Simulation summary

Within r2SCAN, tetragonal NiCuIn4 (space group P4/mmm, #123) (on the lattice of NiAgIn4) is found to have an e-ph resistivity at room temperature (I ∥ ab) of 7.064 μΩ cm, a 300 K lattice-scattering resistivity along c of 8.493 μΩ cm, a dimensionless electron–phonon coupling λel-ph of 0.350 and a conduction-electron mean free path at room temperature of 14.51 nm.
tetragonal YZr2Au (space group P4mm, #99) (on the lattice of YZr2Ni) was studied in r2SCAN (remark: doubtful), where its e-ph resistivity at room temperature (I ∥ ab) equals 122.4 μΩ cm, its 300 K lattice-scattering resistivity along c equals 162.5 μΩ cm, its dimensionless electron–phonon coupling λel-ph equals 3.459 and its conduction-electron mean free path at room temperature equals 1.743 nm.
Within PBEsol, trigonal B3N2As (space group P3m1, #156) (at 2 GPa) is found to have an e-ph resistivity at room temperature (I ∥ ab) of 13.91 μΩ cm, a 300 K lattice-scattering resistivity along c of 24.62 μΩ cm, a dimensionless electron–phonon coupling λel-ph of 0.431 and a conduction-electron mean free path at room temperature of 11.41 nm.
In experiments on unstrained Ir (Fm-3m), the resistivity is 5.26 μΩ cm (given as electrical conductivity) and the electron–phonon coupling constant is 0.34 (by McMillan's formula, inverted McMillan formula from Tc and the Debye temperature). In experiments on unstrained Ir (fcc, Fm-3m), the resistivity is 5.3 μΩ cm (273 K). Within PBEsol, iridium (+1.6% biaxial strain in the (111) plane, other dimensions held) is found to have an e-ph resistivity at room temperature (I ∥ ab) of 5.123 μΩ cm, a 300 K lattice-scattering resistivity along c of 5.177 μΩ cm, a dimensionless electron–phonon coupling λel-ph of 0.440 and a conduction-electron mean free path at room temperature of 7.842 nm.
HfZrAg2 (space group P4mm) was studied in r2SCAN, where its e-ph resistivity at room temperature (I ∥ ab) equals 15.58 μΩ cm, its 300 K lattice-scattering resistivity along c equals 20.07 μΩ cm, its dimensionless electron–phonon coupling λel-ph equals 0.272 and its conduction-electron mean free path at room temperature equals 8.439 nm.
1T-SiTe2 (space group P-3m1) was studied in PBEsol, where its e-ph resistivity at room temperature (I ∥ ab) equals 46.34 μΩ cm, its 300 K lattice-scattering resistivity along c equals 308.3 μΩ cm, its dimensionless electron–phonon coupling λel-ph equals 0.905 and its conduction-electron mean free path at room temperature equals 3.365 nm.
Within r2SCAN, rhombohedral NbTa2C2 (space group R-3m, #166) (on the lattice of NbV2C2) is found to have an e-ph resistivity at room temperature (I ∥ ab) of 12.72 μΩ cm, a 300 K lattice-scattering resistivity along c of 6.550 μΩ cm, a dimensionless electron–phonon coupling λel-ph of 0.311 and a conduction-electron mean free path at room temperature of 13.78 nm.
Within PBEsol, hexagonal ScNiZn4 (space group P-6m2, #187) (on the lattice of YNiZn4) is found to have an e-ph resistivity at room temperature (I ∥ ab) of 58.71 μΩ cm, a 300 K lattice-scattering resistivity along c of 34.29 μΩ cm, a dimensionless electron–phonon coupling λel-ph of 0.850 and a conduction-electron mean free path at room temperature of 3.153 nm.
NiAl2 (space group P-62m) (on the lattice of IrAl2) was studied in PBEsol, where its e-ph resistivity at room temperature (I ∥ ab) equals 22.09 μΩ cm, its 300 K lattice-scattering resistivity along c equals 25.70 μΩ cm, its dimensionless electron–phonon coupling λel-ph equals 0.497 and its conduction-electron mean free path at room temperature equals 7.276 nm.
In the lab, AlAu (monoclinic B31, P21/m) shows a resistivity of 12.4 μΩ cm. In the lab, AlAu (phase not stated) shows a resistivity of 12.4 μΩ cm. Within PBEsol, AlAu (space group P-6m2) (3 + 3 superlattice) is found to have an e-ph resistivity at room temperature (I ∥ ab) of 9.495 μΩ cm, a 300 K lattice-scattering resistivity along c of 11.45 μΩ cm, a dimensionless electron–phonon coupling λel-ph of 0.479 and a conduction-electron mean free path at room temperature of 11.05 nm.
Mg2ZrCu (space group I4/mmm) was studied in r2SCAN, where its e-ph resistivity at room temperature (I ∥ ab) equals 34.52 μΩ cm, its 300 K lattice-scattering resistivity along c equals 41.50 μΩ cm, its dimensionless electron–phonon coupling λel-ph equals 0.361 and its conduction-electron mean free path at room temperature equals 7.158 nm.
Within r2SCAN, hexagonal Zr3IrZnNiAl3 (space group P-6, #174) is found to have an e-ph resistivity at room temperature (I ∥ ab) of 115.1 μΩ cm, a 300 K lattice-scattering resistivity along c of 22.50 μΩ cm, a dimensionless electron–phonon coupling λel-ph of 0.267 and a conduction-electron mean free path at room temperature of 6.754 nm.
Within PBEsol, tetragonal Y2LiSb4 (space group P-4m2, #115) (on the lattice of Y2ZnSb4) is found to have an e-ph resistivity at room temperature (I ∥ ab) of 16.68 μΩ cm, a 300 K lattice-scattering resistivity along c of 98.86 μΩ cm, a dimensionless electron–phonon coupling λel-ph of 0.449 and a conduction-electron mean free path at room temperature of 8.173 nm.
rhombohedral VTa4 (space group R-3m, #166) was studied in r2SCAN, where its e-ph resistivity at room temperature (I ∥ ab) equals 27.27 μΩ cm, its 300 K lattice-scattering resistivity along c equals 24.29 μΩ cm, its dimensionless electron–phonon coupling λel-ph equals 1.087 and its conduction-electron mean free path at room temperature equals 2.284 nm.
Within r2SCAN, Sc2AuGa3 (space group P3m1) is found to have an e-ph resistivity at room temperature (I ∥ ab) of 28.26 μΩ cm, a 300 K lattice-scattering resistivity along c of 83.74 μΩ cm, a dimensionless electron–phonon coupling λel-ph of 0.161 and a conduction-electron mean free path at room temperature of 13.19 nm.
Within PBEsol, tetragonal MgScCuPt (space group P4mm, #99) is found to have an e-ph resistivity at room temperature (I ∥ ab) of 15.11 μΩ cm, a 300 K lattice-scattering resistivity along c of 13.78 μΩ cm, a dimensionless electron–phonon coupling λel-ph of 0.408 and a conduction-electron mean free path at room temperature of 6.903 nm.
Sc2Se (space group P-3m1) was studied in r2SCAN, where its e-ph resistivity at room temperature (I ∥ ab) equals 81.83 μΩ cm, its 300 K lattice-scattering resistivity along c equals 71.57 μΩ cm, its dimensionless electron–phonon coupling λel-ph equals 0.456 and its conduction-electron mean free path at room temperature equals 2.315 nm.
Within r2SCAN, Ta3MoSi2C2 (space group P3m1) is found to have an e-ph resistivity at room temperature (I ∥ ab) of 31.41 μΩ cm, a 300 K lattice-scattering resistivity along c of 33.90 μΩ cm, a dimensionless electron–phonon coupling λel-ph of 0.451 and a conduction-electron mean free path at room temperature of 6.240 nm.
Within PBEsol, tetragonal Pt3Ag (space group P4/mmm, #123) is found to have an e-ph resistivity at room temperature (I ∥ ab) of 12.29 μΩ cm, a 300 K lattice-scattering resistivity along c of 21.05 μΩ cm, a dimensionless electron–phonon coupling λel-ph of 0.484 and a conduction-electron mean free path at room temperature of 5.977 nm.
Within r2SCAN, trigonal Pt3Cd2Cu (space group P-3m1, #164) is found to have an e-ph resistivity at room temperature (I ∥ ab) of 7.197 μΩ cm, a 300 K lattice-scattering resistivity along c of 7.606 μΩ cm, a dimensionless electron–phonon coupling λel-ph of 0.269 and a conduction-electron mean free path at room temperature of 13.54 nm.
Within r2SCAN, LaNiZn4 (space group P-6m2) is found to have an e-ph resistivity at room temperature (I ∥ ab) of 40.38 μΩ cm, a 300 K lattice-scattering resistivity along c of 27.54 μΩ cm, a dimensionless electron–phonon coupling λel-ph of 0.649 and a conduction-electron mean free path at room temperature of 4.030 nm.
Within r2SCAN, tetragonal Hf2Cu2Si2AsP (space group P4mm, #99) is found to have an e-ph resistivity at room temperature (I ∥ ab) of 11.86 μΩ cm, a 300 K lattice-scattering resistivity along c of 45.12 μΩ cm, a dimensionless electron–phonon coupling λel-ph of 0.178 and a conduction-electron mean free path at room temperature of 20.03 nm.
tetragonal Y4HfRu (space group P4/mmm, #123) (on the lattice of Sc4HfRu) was studied in PBEsol, where its e-ph resistivity at room temperature (I ∥ ab) equals 43.69 μΩ cm, its 300 K lattice-scattering resistivity along c equals 72.08 μΩ cm, its dimensionless electron–phonon coupling λel-ph equals 0.921 and its conduction-electron mean free path at room temperature equals 2.498 nm.
Within PBEsol, Rh3Al (space group P4/mbm) is found to have an e-ph resistivity at room temperature (I ∥ ab) of 19.64 μΩ cm, a 300 K lattice-scattering resistivity along c of 15.33 μΩ cm, a dimensionless electron–phonon coupling λel-ph of 0.334 and a conduction-electron mean free path at room temperature of 5.764 nm.
Within PBEsol, rhombohedral La2Si2Te (space group R-3m, #166) (on the lattice of La2Ge2Te) is found to have an e-ph resistivity at room temperature (I ∥ ab) of 37.53 μΩ cm, a 300 K lattice-scattering resistivity along c of 381.0 μΩ cm, a dimensionless electron–phonon coupling λel-ph of 0.675 and a conduction-electron mean free path at room temperature of 4.224 nm.
Within PBEsol, hexagonal Ni3Ge (space group P63/mmc, #194) is found to have an e-ph resistivity at room temperature (I ∥ ab) of 21.20 μΩ cm, a 300 K lattice-scattering resistivity along c of 6.737 μΩ cm, a dimensionless electron–phonon coupling λel-ph of 0.193 and a conduction-electron mean free path at room temperature of 10.57 nm.
Within PBEsol, hexagonal Ta2P3 (space group P-6m2, #187) (on the lattice of Mo2P3) is found to have an e-ph resistivity at room temperature (I ∥ ab) of 47.14 μΩ cm, a 300 K lattice-scattering resistivity along c of 50.41 μΩ cm, a dimensionless electron–phonon coupling λel-ph of 0.463 and a conduction-electron mean free path at room temperature of 4.337 nm.
tetragonal VMo (space group P4/nmm, #129) (2 + 2 superlattice) was studied in r2SCAN, where its e-ph resistivity at room temperature (I ∥ ab) equals 6.827 μΩ cm, its 300 K lattice-scattering resistivity along c equals 7.401 μΩ cm, its dimensionless electron–phonon coupling λel-ph equals 0.336 and its conduction-electron mean free path at room temperature equals 9.793 nm.
ZrRu2Sb (space group P4/mmm) was studied in r2SCAN, where its e-ph resistivity at room temperature (I ∥ ab) equals 103.6 μΩ cm, its 300 K lattice-scattering resistivity along c equals 31.27 μΩ cm, its dimensionless electron–phonon coupling λel-ph equals 0.559 and its conduction-electron mean free path at room temperature equals 3.860 nm.
Within r2SCAN, tetragonal CuNiGaAl (space group P4mm, #99) is found to have an e-ph resistivity at room temperature (I ∥ ab) of 6.947 μΩ cm, a 300 K lattice-scattering resistivity along c of 8.551 μΩ cm, a dimensionless electron–phonon coupling λel-ph of 0.300 and a conduction-electron mean free path at room temperature of 16.66 nm.
Within PBEsol, rhombohedral La2CCl (space group R-3m, #166) is found to have an e-ph resistivity at room temperature (I ∥ ab) of 26.03 μΩ cm, a 300 K lattice-scattering resistivity along c of 109.0 μΩ cm, a dimensionless electron–phonon coupling λel-ph of 0.378 and a conduction-electron mean free path at room temperature of 6.176 nm.
tetragonal Ti2HfSb (space group P4/mmm, #123) was studied in r2SCAN, where its e-ph resistivity at room temperature (I ∥ ab) equals 79.69 μΩ cm, its 300 K lattice-scattering resistivity along c equals 49.82 μΩ cm, its dimensionless electron–phonon coupling λel-ph equals 0.618 and its conduction-electron mean free path at room temperature equals 2.429 nm.